* hexagonal barium oxide (BaO) (P63/mmc): hybrid DFT (HSE06) calculated smallest direct gap 3.48 eV, calculated E_gap with SO coupling 3.45 eV [measured: BaO (Fm-3m): band gap 3.95 eV; BaO (NaCl type, Fm-3m): smallest direct gap 3.98 eV (single crystal, 2 K, direct gap at X point)]
* (NF4)(BF4) (P-43m): hybrid DFT (HSE06) calculated smallest direct gap 7.16 eV
* rhombohedral LaSiTe3 (R-3): hybrid DFT (HSE06) calculated smallest direct gap 1.93 eV, volumetric mass density 4.65 g/cm3, energy relative to competing phases 67 meV per atom
* orthorhombic germanium monosulfide (GeS) (Cmc21): r2SCAN+D4 calculated smallest direct gap 1.36 eV [measured: GeS (Pnma): smallest direct gap 1.6 eV (single crystal, room-temperature absorption)]